formula & symmetry & case & theory & remark & result & experiment \\
\hline
Sr4Si3O10 & I4/mmm & - & rigid-ion Morse (force field) & without LO-TO splitting & highest Γ-point phonon frequency 866 1/cm & - \\
CrPbZnMgO6 & R3 & - & B1WC & - & computed energy band gap 1.5 eV & - \\
V4TaC5 & I4/m & - & MS0 & doubtful: it includes the strain energy of another functional's geometry & formation energy from the elements -0.4 eV atom⁻¹ & - \\
orthorhombic SnSe & Pnma & +3.38% [010]/[001] shear strain & r2SCAN+rVV10 & - & hole effective mass (harmonic mean over directions) 0.313 m_0; total energy per atom referenced to zero strain 3.352 meV/atom; shearing stress 1.163 GPa & unstrained SnSe (orthorhombic, distorted NaCl, Pnma): hole mass = 0.15 m_e \\
ZnRhSr2 & R3m & - & GGA-PBEsol & - & V/N 31 A^3/atom & - \\
SrY4Se5 & R-3m & +0.75% shear strain between [0001] and [1-100] & r²SCAN & - & near-Fermi-level density of states (DOS, window half-width ≈ 0.2 eV) 0.378 states/eV per atom; total energy per atom referenced to zero strain 0.263 meV/atom; shearing stress 0.447 GPa & - \\
cubic spinel In2CdO4 & - & under an applied pressure of 8 GPa & HSE & - & computed E_g (direct) 2.835 eV & - \\
Sc8In2AlGa & Imm2 & +3% biaxial strain in the (100) plane & PET-OMat-S (machine-learned potential) & - & V/N 23 A^3/atom & - \\
Al2Ga4Ca3 & C2/m & - & GGA-PBEsol & - & lattice parameter a 10.85 Å; cell length b 4.392 Å; unit-cell parameter c 8.565 Å; crystal density 3.889 g cm⁻³; avg. NN distance r_NN 2.736 Å; angle between the a and c axes of the conventional cell 108.5 deg & - \\
C6H10Cl4N4Pt & P-1 & at 1 GPa & r2SCAN+rVV10 & - & V/N 11 A^3/atom & C6H10Cl4N4Pt (P-1) at ambient pressure: volume = 12.15 Å³/atom (293 K, diffraction) \\
Sb2AsS2 & C2/m & - & r2SCAN+D3(BJ) & - & computed E_g (direct) 0.600 eV & - \\
Zn2AuCdY4 & Pmm2 & - & GGA-PBEsol & - & formation energy from the elements -0.5 eV atom⁻¹ & - \\
HgCN2 & P21/c & - & r2SCAN+rVV10 & - & hole effective mass (harmonic mean over directions) 1.020 m_0 & - \\
SnC & R3m & - & revTPSS & doubtful: it includes the strain energy of another functional's geometry & formation energy from the elements 0.6 eV atom⁻¹ & - \\
C16H11BrO & P21/c & - & HSE06+D3 & - & V/N 11 A^3/atom & volume = 10.64 Å³/atom (153 K, diffraction) \\
Ag5Te2Se & C2/c & - & DFT-LDA & doubtful: it includes the strain energy of another functional's geometry & formation energy from the elements 0.2 eV atom⁻¹ & - \\
ZrO2 & Pnma & using the TiO2 cell parameters & revTPSS & - & average electron effective mass 1.31 m_0 & - \\
MnTe2 & Cmce & - & r2SCAN+rVV10 & - & net magnetization 1.1 μ_B/atom & - \\
GaTlLi2Se4 & I-42m & - & r2SCAN0 & - & computed E_g (direct) 2.400 eV & - \\
Ta3Hf2Cr3C8 & P2/m & - & GGA-PBEsol & - & K_0 282 GPa & - \\
Mn2CoAl3 & P4/mmm & - & rSCAN & - & near-Fermi-level density of states (DOS, window half-width ≈ 0.2 eV) 0.332 states/eV per atom; spin polarization near the Fermi level -25.49 %; maximum spin magnetic moment on a single atom 2.618 Bohr magnetons & - \\
Ni2Cu2In5Bi & P3m1 & - & SevenNet-l3i5 (machine-learned potential) & - & formation energy from the elements 0.0 eV atom⁻¹ & - \\
FeRhPdMn & I-4m2 & - & PET-OMat-S (machine-learned potential) & doubtful: it relaxed to a cell whose proportions differ from the given one's by over 8% & V/N 14 A^3/atom & - \\
Bi2HfBaO8 & C2/m & - & LAK & doubtful & hole effective mass (harmonic mean over directions) 5.233 m_0 & - \\
PtMgF6 & P-31c & - & HSE & doubtful & average electron effective mass 2.02 m_0 & - \\
Ta2Ru2C3 & C2/m & - & HSE03 & - & V/N 12 A^3/atom & - \\
Sn7Au2Ca & I4/mmm & - & r²SCAN & - & V/N 26 A^3/atom & - \\
Zn2GeVAs4 & I-42m & - & r²SCAN & not the ground state & computed energy band gap 0.0 eV & - \\
Hf2Se3 & C2/m & using the Hf2S3 cell parameters & HSE & - & near-Fermi-level density of states (DOS, window half-width ≈ 0.2 eV) 0.328 states/eV per atom & - \\
GaLa2O2 & I4/mmm & - & r²SCAN & - & near-Fermi-level density of states (DOS, window half-width ≈ 0.2 eV) 0.987 states/eV per atom & - \\
ZnRuPd6 & P4/mmm & - & GGA-PBEsol & - & V/N 14 A^3/atom & - \\
Cu2AgSbS4 & I-42m & - & PET-MAD-S 1.6 (machine-learned potential) & without LO-TO splitting & highest Γ-point phonon frequency 327 1/cm & - \\